Simulation summary

[r2SCAN meta-GGA] H in I4/mmm, tetragonal, at a pressure of 2 GPa: calculated lowest direct bandgap = 9.350 eV; vs experimental value: H2 (solid, P63/mmc) at ambient pressure: optical gap = 11.1 eV (solid hydrogen, absorption edge, approximate)
[DFT-LDA] LuAlBr6 in C2, monoclinic: orientationally averaged effective hole mass (harmonic average) = 1.347 m₀
[DFT-LDA] Al4Se3S3 in Cm, monoclinic (remark: doubtful: it includes the strain energy of another functional's geometry): formation energy referenced to the P3m1 phases of Al2Se3 and Al2S3 = 10.88 meV atom⁻¹
[HSE06+BSE] GaAl2N3 in Imm2, orthorhombic: n at 589 nm including e–h interaction = 2.288; vs experimental value: GaAl2N3 (alloy, P63mc): refractive index = 2.174 (film, in the basal plane, prism coupling at 632.8 nm)
[r2SCAN meta-GGA] CsRbLiRhBr6 in P3m1, trigonal: highest Gamma-point phonon wavenumber of the calculated cell = 285.9 1/cm, formation energy referenced to the P-3m1 phases of Rb2LiRhBr6 and Cs2LiRhBr6 = 0.945 meV atom⁻¹
[r2SCAN meta-GGA] Hf4AuGaN2 in P-6m2, hexagonal: ρ(300 K) = 30 μΩ cm
[GGA-PBEsol] Pb2SnSe2Te in P-3m1, +4.5% biaxial strain in the (10-10) plane: calculated electronic band gap = 0.0 eV
[r2SCAN meta-GGA] SrNb2O6 in P-31m, trigonal (remark: doubtful): effective mass of electrons = 1.66 m₀